AlNi15Fe4(103) in P4/mmm, no. 123 by r2SCAN → surface formation energy 2.77 J/m²
MnMgO4 in Cmcm, no. 63 by r2SCAN → cell volume per atom 11.9 Å^3/atom
KSb3O4Cl2 in Amm2, no. 38 by r2SCAN's bands fitted to HSE06's (with spin-orbit coupling) → HSE06 band gap of the underlying bands, including spin–orbit coupling 2.94 eV
SnLu2O5 in Cmcm, no. 63 by r2SCAN+rVV10 → formation energy from the elements -3.12 eV per atom
niobium monoarsenide (NbAs) in I4_1md, no. 109 by r2SCAN+rVV10 → hyperbolic window width ΔE 0.00 eV, metric chroma (C*) 3, CIE L* 75, CIELAB red–green component 2, b* (yellowness/blueness) 3, solar absorptance of a flat surface 49 %
hexagonal Pd2Ge in P-62m by G₀W₀@r2SCAN → excited-electron lifetime at 2 eV from one-shot GW 17.1 fs, G0W0 electron inelastic scattering length at 2 eV 10.7 nm, G0W0 electron inelastic scattering length at 5 eV 2.0 nm, hot-hole lifetime at 2 eV (G0W0) 17.5 fs, hot-hole inelastic mean free path λh at 2 eV from one-shot GW 1.7 nm
cubic perovskite barium metastannate by r2SCAN+rVV10 → volumetric mass density 7.23 g/cm³, ΔE vs. competing phases -41 meV per atom, cohesive energy 5.41 eV per atom [experiment: density = 7.238 g/cm³]
VAs in Cmcm by r2SCAN → maximum magnetic moment on an individual atom 1.56 μ_B, magnetisation μ0M 0.00 T, absolute DOS spin polarization at EF 0.00 %, energy of the lowest non-ferromagnetic order relative to the ferromagnetic state -92 meV per magnetic atom
luzonite-type GaIn3As4(310) in P-43m, no. 215 by r2SCAN+rVV10 → surface formation energy 0.95 J/m²
PbSb2O6-type strontium metaantimonate by r2SCANh (remark: without LO-TO splitting) → top zone-centre optical mode 682 cm⁻¹
SrCaLaBiO6 in P21 by HSE06 → cell volume per atom 14.8 Å^3/atom
Mn2BaSb2 in I4/mmm, no. 139 by r2SCAN → maximum magnetic moment on an individual atom 4.15 μ_B, magnetisation μ0M 0.00 T, energy of the lowest non-ferromagnetic order relative to the ferromagnetic state -307 meV per magnetic atom [experiment: ordered moment = 3.83 μB (tetragonal ThCr2Si2-type, single crystal, for Mn, 6 K, single-crystal neutron diffraction)]
Nb2Ba4O9 in P-62m, no. 189 by r2SCAN → cell volume per atom 17.3 Å^3/atom
Sr2CN2Cl2 in C2/m, no. 12 by r2SCAN → total magnetic moment per atom 0.00 Bohr magnetons per atom
Cd2MgSe3 in Imm2, no. 44 by AMSET (on r2SCAN's bands) → μe in the photodiode 233.0 cm² V⁻¹ s⁻¹, μp in the photodiode 15.7 cm² V⁻¹ s⁻¹
BiPd4Mg3 in R-3m, no. 166 by PBEsol → incompressibility 107 GPa
ScLa4Te5 in R-3m, no. 166 by r2SCAN+rVV10, with independent particles → 365 nm k value of the film 0.75, thin-film refractive index (n) at λ = 365 nm 2.75
Mg2Si2AsP3 in C2, no. 5 by strained cells' stresses (r2SCAN) → longitudinal elastic constant supplied to AMSET 123 GPa
Cs2PSe5 in P-1, no. 2 by r2SCAN+rVV10 → total magnetic moment per atom 0.00 Bohr magnetons per atom
RaMgCrF7 in P21/c, (10-1) surface, no spin by r2SCAN+U (remark: perhaps lowered by a distortion) → surface formation energy 0.61 J/m²
Ta5Ga2C3 in R-3m by r2SCAN → shear modulus G 142 GPa, elastic modulus (E) 354 GPa
Ti3C in Immm, no. 71 by r2SCAN → volumetric mass density 4.42 g/cm³, ΔE vs. competing phases 80 meV per atom, cohesive energy 5.90 eV per atom, Fermi-level density of states 0.90 per eV per atom
Pd7Se2 in P2_1/c, no. 14 by r2SCAN, from the optical spectrum → plasma frequency of the conduction electrons 2.44 eV
V2F7 in Imma by HSE06 → calculated minimum direct band gap 2.72 eV